Crystal, Symmetry, System, Theory, Remark, Result, measured
NaCl-type yttrium arsenide, -, -, DFT (PBEsol), -, volume 23.8 Å3/atom, volume = 24.21 Å³/atom (diffraction)
hexagonal BiPb2, P63/mmc, -, DFT (PBEsol), -, volume 30.5 Å3/atom, -
trigonal InBP2, P3m1, -, DFT (LDA), -, E_f 0.14 eV atom⁻¹, -
hexagonal barium manganite, P63cm, +1% uniaxial strain along [0001], DFT (PBEsol), -, maximum atom-resolved spin moment 2.713 μ_B; energy difference ΔE with respect to the unstrained lattice 0.741 meV per atom; uniaxial stress σ (positive in tension) 2.065 GPa, "BaMnO3 (P63cm): ordered moment = 1.31 μB (for Mn, at 1.7 K, by neutron diffraction, on a powder)"
Cs2AgScF6, Fm-3m, -, DFT (PBE), -, Hill shear modulus 14.63 GPa; isotropic Young's modulus in the Voigt–Reuss–Hill (VRH) scheme 39.41 GPa; elastic modulus C11 62.83 GPa; elastic modulus C12 33.14 GPa; elastic modulus C44 14.48 GPa, -
rhombohedral Ru2CB, R-3m, -, DFT (LDA), -, DOS near E_F (about ±0.2 eV) 0.405 states/eV per atom; average v_F 4.956 10⁵ m/s, -
SnMoS4, P-6m2, +2% biaxial strain in the (0001) plane, PBE+D3(BJ), -, lowest optical phonon frequency at Γ (imaginary shown as negative) -25.12 cm-1, -
trigonal Al3In3N4P2, P3m1, -, DFT (PBEsol), -, E_f -0.35 eV atom⁻¹, -
rock-salt ScS, Fm-3m, -, DFT (PBEsol), -, mass density 3.738 g/cm³; average nearest-neighbor distance ⟨d_NN⟩ 2.577 angstrom; cell length a 5.153 angstrom; mean distance between the sulfur site and the 6 closest atoms 2.577 angstrom, "density = 3.66 g/cm³ (x-ray), a = 5.199 Å (NaCl type, 298 K)"
orthorhombic Al4N2PAs, Imm2, -, DFT (LDA), doubtful, DOS near E_F (about ±0.2 eV) 0.024 states/eV per atom, -
AlBN2, Amm2, at 0.5 GPa, rVV10, doubtful, directional harmonic mean hole mass ⟨1/m_h*⟩⁻¹ 1.835 m0, -
trigonal Al2GaP3, P3m1, -, HSE06@PBE, -, computed electronic band gap 2.26 eV, -
monoclinic Si3Ge3N8, Pm, +0.75% biaxial strain in the (010) plane, MACE-MPA-0+D3(BJ) (machine-learned potential), -, volume 11.5 Å3/atom, -
indium nitride, -, -, DFT (PBE), -, volume 16.1 Å3/atom, volume = 15.39 Å³/atom (diffraction)
cubic palladium silicide, Fm-3m, +0.5% biaxial strain in the (001) plane, DFT (PBEsol), -, mass density 8.856 g/cm³; average nearest-neighbor distance ⟨d_NN⟩ 2.448 angstrom; d_min(Pd–first shell) 2.448 angstrom; distance from palladium to the furthest atom in its first coordination sphere 2.448 angstrom; ε_⊥ (normal to the (001) plane) -1.326 %, "unstrained Pd2Si (hexagonal, large cell, P-62m): density = 9.46 g/cm³"
MoWS4, -, "isolated sheet, +0.75% uniaxial strain in its plane, at right angles to a shortest lattice vector", HSE06@PBE, -, ionisation energy 5.99 eV, -